HSE06 hybrid DFT predicts that GaRhO3 [No. 161] has a theoretical band gap of 3.3 eV.
DFT (PBEsol) predicts that Ba2TiSi2O8 [No. 100] has a theoretical band gap of 4.0 eV.
HSE06 hybrid DFT predicts that Rb2(IO3)(NO3) [No. 8] has a theoretical band gap of 4.1 eV.
r2SCAN meta-GGA predicts that ReAlSi [Pnma] has a theoretical band gap of 0.4 eV.
In the lab, TeO2 (α, P41212) shows an optical gap of 3.75 eV. DD-r2SCANH with spin-orbit coupling predicts that tellurium(IV) oxide [No. 33] has a theoretical band gap of 5.3 eV.
HSE06 hybrid DFT predicts that metaboric acid [No. 4] has a theoretical band gap of 9.0 eV.
r2SCAN+rVV10 predicts that KAlO2 [Ima2] has a theoretical band gap of 4.6 eV.
In the lab, MnI2 (P-3m1) shows a band gap of 4.4 eV (film, 1 layer, scanning tunnelling microscopy and spectroscopy). HSE06 hybrid DFT gives MnI2 [P-3m1] a theoretical band gap of 3.6 eV.
HSE06 hybrid DFT gives K2PtI4 [No. 123] a theoretical band gap of 2.3 eV.
DD-RSH-CAM with spin-orbit coupling gives Hg2SiTe4 [No. 82] a theoretical band gap of 1.1 eV.
r2SCAN+U+rVV10 predicts that Sr3NiO4 [No. 71] has a theoretical band gap of 2.8 eV.
r2SCAN meta-GGA predicts that LiScB2C2 [No. 187] has a theoretical band gap of 0.0 eV.
DD-r2SCANH with spin-orbit coupling predicts that NaLi4AuO4 [No. 12] has a theoretical band gap of 4.8 eV.
PBE0 predicts that anhydrous calcium sulfate [No. 23] has a theoretical band gap of 8.4 eV.
HSE06 hybrid DFT predicts that Li2CuNbSe4 [No. 111] has a theoretical band gap of 2.6 eV.
HSE06 hybrid DFT gives CsCuO [No. 63] a theoretical band gap of 2.4 eV.
HSE06 hybrid DFT predicts that LiAlC [No. 166] has a theoretical band gap of 1.7 eV.
HSE06 hybrid DFT gives Rb4Ag2CdTe4 [No. 38] a theoretical band gap of 1.3 eV.
r2SCAN+rVV10 gives Na2LiPr3Cl12 [No. 1] (remark: 4f levels left out) a theoretical band gap of 4.9 eV.
r2SCAN meta-GGA gives Ba4Sb2O [P4/nmm] a theoretical band gap of 0.9 eV.
When Ge0.5Si0.5 (alloy, amorphous) is measured, the optical gap is 1.43 eV (film, hydrogenated a-Si,Ge:H, about 50 at.% Ge, magnetron sputtered, Tauc plot). HSE06 hybrid DFT gives 2H-Ge0.5Si0.5 a theoretical band gap of 1.0 eV.
HSE06 hybrid DFT predicts that NH4CdCl3 [No. 62] has a theoretical band gap of 5.1 eV.
r2SCAN+rVV10 predicts that Pb2InSe2Cl [No. 156] has a theoretical band gap of 0.4 eV.
GW (G₀W₀@r2SCAN) gives NaBa4B3P6 [No. 229] (start: r²SCAN) a theoretical band gap of 2.6 eV.
r2SCAN meta-GGA predicts that WPt2 [Immm] has a theoretical band gap of 0.0 eV.
r2SCAN meta-GGA predicts that ordered TiSb0.5P0.5 [No. 194] has a theoretical band gap of 0.0 eV.
DD-r2SCANH with spin-orbit coupling gives Sb3AsO2S4 [No. 1] a theoretical band gap of 2.0 eV.
r2SCAN+rVV10 predicts that Cs6Te2ClF [Fm-3m] has a theoretical band gap of 2.4 eV.
G0W0 with spin-orbit coupling predicts that SbO2(OH) [No. 43] has a theoretical band gap of 4.2 eV.
HSE06 hybrid DFT gives Sr2HgAs2 [No. 59] a theoretical band gap of 0.6 eV.
r2SCAN+rVV10 predicts that RbPCl6 [R-3m] has a theoretical band gap of 1.4 eV.
HSE06 hybrid DFT gives Li4Ta2O5 [No. 51] a theoretical band gap of 1.7 eV.